{"formula": "L12 FePt3", "sg": "Pm-3m", "case": "ε = +3% along [110], all other strain components zero", "xc": "AM05", "remark": "not the ground state", "N(E) within ~0.2 eV of EF [states/eV per atom]": 1.225, "average vF [10⁵ m/s]": 2.866, "DOS spin polarization near EF [%]": -44.27, "highest spin magnetic moment among all atomic sites [Bohr magnetons]": 3.268, "experiment": "unstrained FePt3 (Pm-3m): ordered moment 3.3 μB (for Fe, neutron diffraction)"}
{"formula": "titanium niobium germanide TiNbGe", "sg": "P-62m", "xc": "r2SCAN", "N(E) within ~0.2 eV of EF [states/eV per atom]": 0.680}
{"formula": "tantalum titanium vanadium nitride Ta2Ti2VN5", "sg": "P-6m2", "xc": "LDA", "N(E) within ~0.2 eV of EF [states/eV per atom]": 0.525}
{"formula": "ZrSi2", "sg": "Cmmm", "xc": "r²SCAN+rVV10", "N(E) within ~0.2 eV of EF [states/eV per atom]": 0.292, "structural energy difference relative to the Cmcm form [meV per atom]": 102.9}
{"formula": "intermetallic SrRhGa3", "sg": "I4mm", "xc": "HSE06", "N(E) within ~0.2 eV of EF [states/eV per atom]": 0.471}
{"formula": "intermetallic Sr4ZnIn", "sg": "P4/mmm", "xc": "PBEsol", "N(E) within ~0.2 eV of EF [states/eV per atom]": 0.756}
{"formula": "intermetallic DyTi2Co2", "sg": "I4/mmm", "case": "uniaxial [100] strain of -1.5%", "xc": "PBEsol+U+SOC", "N(E) within ~0.2 eV of EF [states/eV per atom]": 0.853, "highest spin magnetic moment among all atomic sites [Bohr magnetons]": 4.938, "maximum absolute site-resolved orbital moment m_orb [Bohr magnetons]": 2.836}
{"formula": "intermetallic Zr4AlGa", "sg": "I422", "xc": "TM", "N(E) within ~0.2 eV of EF [states/eV per atom]": 1.079}
{"formula": "platinum monogermanide", "sg": "P4/nmm", "xc": "HSE06", "N(E) within ~0.2 eV of EF [states/eV per atom]": 0.130}
{"formula": "YRu2RhB2", "sg": "Cmmm", "xc": "M06-SX", "N(E) within ~0.2 eV of EF [states/eV per atom]": 0.193}
{"formula": "calcium rhodium gallium nitride Ca2RhGaN", "sg": "P4/mmm", "xc": "vdW-DF3-opt1", "N(E) within ~0.2 eV of EF [states/eV per atom]": 0.522}
{"formula": "Ge2 Mo1 Si2 Ti1", "sg": "C2", "xc": "HSEsol", "N(E) within ~0.2 eV of EF [states/eV per atom]": 0.234}
{"formula": "intermetallic Ta8Ir", "sg": "I4/mmm", "xc": "HSE06", "N(E) within ~0.2 eV of EF [states/eV per atom]": 0.746}
{"formula": "scandium hafnium zirconium nitride ScHfZr2N", "sg": "P4/mmm", "xc": "r2SCAN", "N(E) within ~0.2 eV of EF [states/eV per atom]": 0.882, "unscreened plasma energy averaged over polarisation directions [eV]": 3.243, "ab-plane unscreened plasma frequency [eV]": 3.391, "intraband plasma energy for polarisation parallel to the c axis [eV]": 2.924, "ρ × λ (directional average) [10⁻¹⁶ Ω m²]": 14.51, "in-plane ρλ product [10⁻¹⁶ Ω m²]": 13.06}
{"formula": "L12 NbRh3", "case": "biaxial ε∥ = +1.5%, (110) plane", "xc": "HSE12", "N(E) within ~0.2 eV of EF [states/eV per atom]": 0.318, "average vF [10⁵ m/s]": 7.383, "E_strain [meV per atom]": 11.83, "half-trace of the in-plane stress tensor (compression negative) [GPa]": 8.763}
{"formula": "intermetallic TiVMoPt", "sg": "F-43m", "xc": "PBEsol", "N(E) within ~0.2 eV of EF [states/eV per atom]": 1.103, "average vF [10⁵ m/s]": 2.469, "VRH shear modulus G [GPa]": 92.14, "Hill Young's modulus EH [GPa]": 244.0, "C11 [GPa]": 361.5, "C12 [GPa]": 165.4}
{"formula": "zirconium aluminum carbide Zr2AlC", "sg": "P63/mmc", "case": "cell parameters taken from Ta2AlC", "xc": "HISS+SOC", "N(E) within ~0.2 eV of EF [states/eV per atom]": 0.275}
{"formula": "scandium ruthenium phosphide Sc2RuP", "sg": "Amm2", "xc": "LDA", "N(E) within ~0.2 eV of EF [states/eV per atom]": 0.628, "average vF [10⁵ m/s]": 3.084}
{"formula": "FeCo2Rh", "sg": "I-4m2", "case": "at 4 GPa", "xc": "WC", "N(E) within ~0.2 eV of EF [states/eV per atom]": 1.466, "average vF [10⁵ m/s]": 2.325, "DOS spin polarization near EF [%]": -15.77, "highest spin magnetic moment among all atomic sites [Bohr magnetons]": 2.648}
{"formula": "intermetallic HfV4", "sg": "C2/m", "xc": "rev-vdW-DF2", "N(E) within ~0.2 eV of EF [states/eV per atom]": 1.371}
{"formula": "SrZnInGa2", "sg": "Imm2", "xc": "r2SCAN", "N(E) within ~0.2 eV of EF [states/eV per atom]": 0.243, "unscreened plasma energy averaged over polarisation directions [eV]": 5.128, "ρ × λ (directional average) [10⁻¹⁶ Ω m²]": 18.90}
{"formula": "B2 NiMn", "sg": "Pm-3m", "xc": "r²SCAN-L", "N(E) within ~0.2 eV of EF [states/eV per atom]": 0.703, "average vF [10⁵ m/s]": 3.796, "DOS spin polarization near EF [%]": -50.46, "highest spin magnetic moment among all atomic sites [Bohr magnetons]": 3.714}
{"formula": "Ag7Pt", "sg": "Fm-3m", "case": "on the lattice of Rh7Pt", "xc": "BEEF-vdW", "N(E) within ~0.2 eV of EF [states/eV per atom]": 0.211}
{"formula": "intermetallic Sr2PdCu", "sg": "R3m", "case": "biaxial ε∥ = -2%, (11-20) plane", "xc": "AM05", "N(E) within ~0.2 eV of EF [states/eV per atom]": 0.655, "average vF [10⁵ m/s]": 4.641}